DFT-PBEsol gives LaNbMnGe2 in I-4m2 (remark: without LO-TO splitting) a highest phonon wavenumber at q = 0 (without LO–TO splitting) of 258 cm-1.
DFT (r2SCAN) predicts that neutral V_Ga in rocksalt gallium monophosphide (periodic cell with 32 atoms) has an electronic DOS in a window of about ±0.4 eV centered on the Fermi energy of 0.444 states/eV per atom.
DFT (r2SCAN) gives tetragonal Ni2NbZrGe4 in P4mm an a of 3.709 Å and a lattice constant c of 9.005 Å.
mBEEF predicts that Te substituting for S (next to 2 Ag and 2 As) in Ag2AsS3 in Cm (1 in 15) (remark: doubtful: it includes the strain energy of another functional's geometry) has an energy of substitution of 0.0 eV.
SevenNet-0 (machine-learned potential) gives neutral V_Mn (next to 4 Co and 8 Ni) in tetragonal Ni5CoMn2 in P4/mmm (relative to the pure elements, supercell of 32 atoms) a ΔEf of 1.6 eV.
PET-OMAD-S (machine-learned potential) gives tetragonal In2Sc2YN5 in I4/mmm a K0 of 176 GPa.
DFT-PBEsol gives the (010) surface of Co2Ni3As2 in Ibam (11.0 Å film) a calculated Eg of 0.0 eV.
optB88-vdW predicts that neutral V_Sb (site 1 of 3) in orthorhombic Au5Sb3 in Pmm2 (periodic cell with 32 atoms) has an electronic DOS in a window of about ±0.4 eV centered on the Fermi energy of 0.401 states/eV per atom.
hybrid DFT (HSE06) predicts that hexagonal ZnCuLa2Si2(11-20) surface in P-6m2 (4.2 Å thick film) has a work function of 3.1 eV.
r2SCAN+rVV10 gives tetragonal AgRhTi4(110) surface in P4/mmm (8.5 Å thick film) a work function of 4.1 eV.
In experiments on Sb2SeTe2 (alloy, R-3m), the band gap is 0.42 eV (98 K, FTIR). HSE12 predicts that monoclinic Sb2SeTe2 in P2/m has a calculated Eg (direct) of 0.615 eV.
DFT (r2SCAN) gives tetragonal Al3Ti2 in P4/m an electronic DOS in a window of about ±0.2 eV centered on the Fermi energy of 0.571 states/eV per atom.
DFT (r2SCAN) gives tetragonal YMg6Ca in P4/mmm an electronic DOS in a window of about ±0.4 eV centered on the Fermi energy of 0.685 states/eV per atom.
r2SCAN+D3(BJ) gives tetragonal Y4CS3(100) surface in I4/mmm (13.4 Å thick film) a surface energy per unit area of 0.9 J/m2.
SOGGA gives the (100) surface of Mn2AlSi in I4/mmm (3.7 Å film) a work function of 4.4 eV.
PET-OMAD-S (machine-learned potential) gives hexagonal AuCaAs(11-20) surface in P63mc (6.6 Å thick film) a surface energy per unit area of 0.8 J/m2.
DFT (r2SCAN) gives Mg2WPd9 in P4/mmm an a of 3.905 Å, a lattice constant c of 11.88 Å, a density of 10.91 g/cm³, a mean nearest-neighbour distance of 2.730 Å and a mean separation ⟨d⟩ between magnesium and its 12 closest neighbors of 2.800 Å.
DFT-PBEsol predicts that Ag_Cu in trigonal Al6Cu2Ru in P-3m1 (substitution level 1/8) has an energy of substitution of 0.4 eV.
PET-OMat-S (machine-learned potential) gives W substituting for Ti in HfTiZn2 in P4/mmm (1 in 8) an energy of substitution of 1.6 eV.
DFT (r2SCAN) gives F_O (next to 4 La) in pyrochlore Ir2La2O7 (substitution level 1/28) an energy of substitution of -0.3 eV.
BLYP gives neutral In_Cu in cubic InCu4Ag in F-43m (relative to the pure elements, supercell of 24 atoms) (remark: doubtful: it includes the strain energy of another functional's geometry) a ΔEf of 1.6 eV.
SevenNet-0 (machine-learned potential) gives rhombohedral PtZnLa2O6 in R-3 a volume per atom of 13 A^3/atom.
BEEF-vdW predicts that tetragonal CoTi2 in I4/mmm (remark: doubtful: it includes the strain energy of another functional's geometry) has a formation enthalpy of -0.3 eV/atom.
BEEF-vdW gives Bi_S (site 1 of 3) in a sheet of SnZrTeS3 (substitution level 1/18) a calculated E_LUMO − E_HOMO of 0.000 eV.
BEEF-vdW predicts that Pb_In in trigonal InCuLa in P31m (substitution level 1/9) has an energy of substitution of 0.2 eV.
rev-vdW-DF2 predicts that Ca2Pd2Cu in Immm has a calculated Eg of 0.0 eV.
DFT-PBEsol gives tetragonal TiRb2Cl4Br2(100) surface in I4/mmm (14.3 Å thick film) a CBM depth below vacuum of 4.9 eV.
DFT (r2SCAN) predicts that tetragonal SnCo2Zr2(100) surface in P4/mbm (10.6 Å thick film) has an electronic DOS in a window of about ±0.2 eV centered on the Fermi energy of 0.669 states/eV per atom.
DFT (r2SCAN) gives rhombohedral AgPt2Sc4 in R-3m an electronic DOS in a window of about ±0.2 eV centered on the Fermi energy of 0.691 states/eV per atom.
r2SCAN+SOC predicts that N_S (site 2 of 3) in monoclinic W3NbS3Se5 in Pm (substitution level 1/6) (remark: doubtful: it includes the strain energy of another functional's geometry) has an energy of substitution of 1.7 eV.
DFT-PBEsol predicts that TiMoGe2Si2 in F222 has a Debye temperature ΘD from the average sound velocity of 552.9 K.
hybrid DFT (HSE06) predicts that hexagonal Pb3Ca5(10-11) surface in P63/mcm (13.0 Å thick film) has a work function of 2.7 eV.